{"compound": "monoclinic Ti4ZrHfN6", "space_group": "C2/m, No. 12", "method": "GGA-PBEsol", "a-axis length [Å]": 9.672, "lattice parameter b [Å]": 4.338, "cell parameter along the c axis [Å]": 6.114, "mass per unit volume [g cm⁻³]": 7.441, "nearest-neighbor distance averaged over all atoms [Å]": 2.120, "angle between the a and c axes of the conventional cell [deg]": 108.5}
{"compound": "Ga2AlIn3Se6", "system": "sheet", "method": "r²SCAN", "remark": "doubtful: it includes the strain energy of another functional's geometry", "mixing enthalpy ΔH_mix with respect to InGaSe2 and InAlSe2 in the same 2D structure [meV per atom]": -2.787}
{"compound": "tetragonal InScY2N4", "space_group": "I-4m2, No. 119", "system": "silicon replacing nitrogen (SiN) (next to 1 In, 2 Sc and 3 Y), 1 in 16", "method": "GGA-PBE", "remark": "doubtful: the moment doesn't fit the electron count, so bands are partly filled on this k-mesh", "cell spin magnetic moment [μ_B]": 0.537, "highest spin magnetic moment among all atomic sites [μ_B]": 0.089}
{"compound": "bixbyite lanthanum sesquioxide", "system": "scandium replacing lanthanum (ScLa) (site 2 of 2), 1 in 16", "method": "r²SCAN", "calculated largest Eg near the Fermi energy [eV]": 3.723, "calculated ε(lowest unoccupied) − ε(highest occupied) [eV]": 3.723, "expt.": "La2O3 (C-form, Ia-3): optical gap 5.6 eV (film, onset of strong absorption, UV absorption edge)"}
{"compound": "trigonal ordered GaP0.5As0.5", "space_group": "P3m1, No. 156", "system": "indium replacing gallium (InGa) (site 1 of 6), 1 in 18", "method": "GGA-PBEsol", "energy of substitution [eV]": 0.51}
{"compound": "rutile magnesium difluoride", "space_group": "P42/mnm, No. 136", "system": "(001)-oriented surface, 6.0 Å film", "method": "HSE06@PBE", "calculated smallest direct gap [eV]": 8.435, "expt.": "bulk MgF2 (P42/mnm): band gap 12.4 eV (reflectance)"}
{"compound": "TaNb2CN2", "space_group": "Imm2", "system": "Hf substituting for Nb (site 2 of 2), under +1.5% of biaxial strain in the (001) plane (on the ordered crystal's own axes), 25% Hf", "method": "GGA-PBEsol", "D(E) averaged from about 0.4 eV below to about 0.4 eV above EF [states/eV per atom]": 0.379}
{"compound": "rhombohedral In4NP2As", "space_group": "R3m, No. 160", "method": "GGA-PBEsol", "bulk modulus B [GPa]": 71}